DFT results

formula	symmetry	case	functional	result	lab value
W3Nb2	I4/mmm	-	revPBE	electronic DOS in a window of about ±0.2 eV centered on the Fermi energy 0.532 states/eV per atom	-
cubic perovskite CsCdF3	Pm-3m	+2% biaxial strain in the (001) plane, other dimensions held	DFT (PBEsol)	average electron effective mass 0.40 m_0	-
fluorite-type NbH2	Fm-3m	+1.2% uniaxial strain along [001]	DFT (PBEsol)	resistivity–mean free path product in the basal plane 8.346 10⁻¹⁶ Ω m²; ρ_0 × λ (∥ c) 7.650 10⁻¹⁶ Ω m²; energy relative to the unstrained structure 0.649 meV/atom; tension-positive uniaxial stress 2.274 GPa	-
ordered Ga0.5Al0.5N	No. 123	-0.75% [110] uniaxial strain	PW91	theoretical band gap E_g 1.1 eV	-
ZrPtGe (zirconium platinum germanide)	No. 216	-	SCAN	volume 19 Å3/atom	ZrPtGe (Pnma): volume = 16.91 Å³/atom (295 K, diffraction)
SnZnSe2 (tin zinc selenide)	No. 115	-	DFT (PBEsol)	volumetric mass density 4.934 g/cm3; mean NN distance 2.573 Å; a-axis length 4.163 Å; unit-cell parameter c 6.644 Å; average of the 4 shortest interatomic distances from the Sn site 2.880 Å	-
rock-salt TlBr	Fm-3m	-	PET-OMAD-S (machine-learned potential)	polycrystalline longitudinal sound velocity 2.146 km s⁻¹; polycrystalline shear wave velocity 1.000 km s⁻¹; Debye temperature from elastic wave velocities 102.2 K	TlBr (CsCl type, Pm-3m): longitudinal speed of sound = 2.142 km/s (single crystal, 298 K, Hill average of single-crystal constants, ultrasonic pulse), transverse speed of sound = 1.096 km/s (single crystal, 298 K, Hill average of single-crystal constants, ultrasonic pulse); TlBr (Pm-3m): Debye temperature = 114 K (from elastic constants)
zinc telluride (ZnTe)	-	at 1.5 gigapascals	DFT (PBEsol)	theoretical lowest direct band-gap energy E_dir 1.393 eV	ZnTe (cubic, F-43m) at ambient pressure: band gap = 2.25 eV (300 K)
3C-carborundum	No. 216	-2.4% [110] uniaxial strain	optB88-vdW	theoretical band gap E_g 1.5 eV	unstrained SiC (3C, F-43m): band gap = 2.4 eV (300 K)
layered lithium cobaltate	-	-	r2SCAN meta-GGA	average electron effective mass 1.69 m_0	-
vacancy-ordered double perovskite cesium hexachlorostannate(IV)	-	ε_biax = -0.5% in the (001) plane	GLLB-SC	average electron effective mass 0.71 m_0	-
Na2HgO2 (sodium mercury oxide)	No. 139	at 7.5 gigapascals	DFT-LDA	volume 13 Å3/atom	Na2HgO2 (I4/mmm) at ambient pressure: volume = 15.49 Å³/atom (diffraction)